Calculated properties

LDA run on AgH4MoNO4 (space group I-4) finished: me* = 0.89 m_0
r2SCAN+D3(BJ) run on HgGaAlTe2Se2 (space group C2) (remark: doubtful) finished: me* = 0.22 m_0
MACE-MPA-0 (machine-learned potential) run on LaThSe4Cl4 (space group C2) (remark: doubtful: it includes the strain energy of another functional's geometry) finished: formation energy from the elements = -1.68 eV/atom
PBEsol run on LuLi2GaS4 (space group I-4) finished: bulk modulus B = 40 GPa
PBEsol run on CsKCa2Sb2 (space group P4mm) finished: ε(0) = 12.9
PBEsol run on KHS (space group P2_1/m), (001) biaxial strain, ε∥ = +2.4%, ε⊥ = 0 finished: calculated bandgap = 3.10 eV
PBEsol run on WTiZrSnS8 (space group P-1) finished: N(E) within ~0.4 eV of EF = 0.355 states/eV per atom, arithmetic mean of the Voigt and Reuss shear moduli = 25.90 GPa, polycrystalline Young's modulus (Hill) = 62.75 GPa, highest Γ-point phonon frequency of the simulation cell = 356.6 cm^-1, ν_VRH = 0.211, polycrystalline P-wave velocity = 3.941 km/s
HSE06 run on Ga2Sc3N5 (space group R3m) finished: calculated bandgap = 3.34 eV
PET-OMat-S (machine-learned potential) run on CuAgHgSnSe2Te2 (space group C2) finished: polycrystalline shear wave velocity = 1.541 km/s, Debye temperature ΘD from the average sound velocity = 165.8 K
HSE06 run on NbAu4 (space group I4/m), uniaxial [001] strain of -1.6% finished: V/N = 17.2 A^3/atom
GFN1-xTB (tight binding) run on beta-Sn (space group I4_1/amd), uniaxial [110] strain of +1.5% finished: V/N = 22.3 A^3/atom; vs experiment: unstrained Sn (I41/amd): volume 27.05 Å³/atom (diffraction)
r2SCAN run on Ti3Ir2CoAl3 (space group P-62m) finished: lowest q = 0 optical phonon frequency ν_opt (minus sign if imaginary) = 98.55 cm^-1
r2SCAN run on CdZnS2 (space group P-4m2), at p = 1 GPa finished: V/N = 22.0 A^3/atom
r2SCAN+SOC run on In2Ga2N3Sb (space group R3m), at p = 4 GPa finished: V/N = 16.8 A^3/atom
r2SCAN run on monoclinic Cu2GeS3, (010) biaxial strain, ε∥ = +1.5%, ε⊥ = 0 (remark: without LO-TO splitting) finished: highest optical phonon frequency at Γ = 383 cm^-1
r2SCAN run on WNi2Cu (space group P4/mmm) finished: N(E) within ~0.2 eV of EF = 0.552 states/eV per atom, ⟨vF⟩ = 4.240 10⁵ m/s, free-carrier plasma energy averaged over all directions = 5.558 eV, basal-plane Drude plasma energy ħω_p = 5.754 eV, ωp ∥ c = 5.144 eV, mean ρ0 × λ over crystal directions = 9.018 10⁻¹⁶ Ω m²
HLE16 run on Au4Se4Br3F (space group P1) finished: harmonic mean of the directional hole effective masses = 2.295 m_0
r2SCAN run on Cu2ZnSnS4 (space group I-4) finished: length of lattice vector a = 5.414 Å, unit cell dimension c = 10.82 Å, density = 4.601 g/cm3, average nearest-neighbor distance = 2.322 Å; vs experiment: a = 5.424, c = 10.861 Å (kesterite), density 4.6 g/cm³ (tetragonal)
HSE06 run on LiAuP2 (space group C2/m) finished: calculated Eg (direct) = 2.063 eV
vdW-DF-cx run on SrZn2Ge2 (space group C2/m) (remark: doubtful: it includes the strain energy of another functional's geometry) finished: formation energy from the elements = -0.42 eV/atom
PBEsol run on infinite-layer CaCuO2, biaxial ε∥ = -0.8%, (110) plane finished: electron-phonon resistivity at 300 K = 6.1 uOhm cm
rVV10 run on CdSnS2 (space group Pmc2_1), in the unit cell of PbSnS2 finished: highest Γ-point phonon frequency of the simulation cell = 254.2 cm^-1
PBEsol run on BaHfV2O8 (space group P-3m1) finished: arithmetic mean of the Voigt and Reuss shear moduli = 28.15 GPa, polycrystalline Young's modulus (Hill) = 74.52 GPa, elastic constant C11 = 131.3 GPa, elastic constant C12 = 67.14 GPa, elastic constant C13 = 38.22 GPa
PBEsol run on Ga4BAs5 (space group I-4m2), -1% uniaxial strain along [100] finished: V/N = 20.5 A^3/atom